Calculated properties

revPBE0 gives PbCsBr₃ [Cmcm, orthorhombic] (under uniaxial strain of -1% in the [100] direction) a computed band gap Eg of 4.46 eV. HISS predicts that SrPtH4 [Immm] has a computed band gap Eg of 2.85 eV. LDA gives FeMg₂H₆ [Fm3̄m, cubic] a computed band gap Eg of 1.79 eV. HSE06 gives HfGe [P63/mmc] a computed band gap Eg of 0.00 eV. Measurements on HfGe (Pnma) find a band gap of 0 eV (metallic, no gap).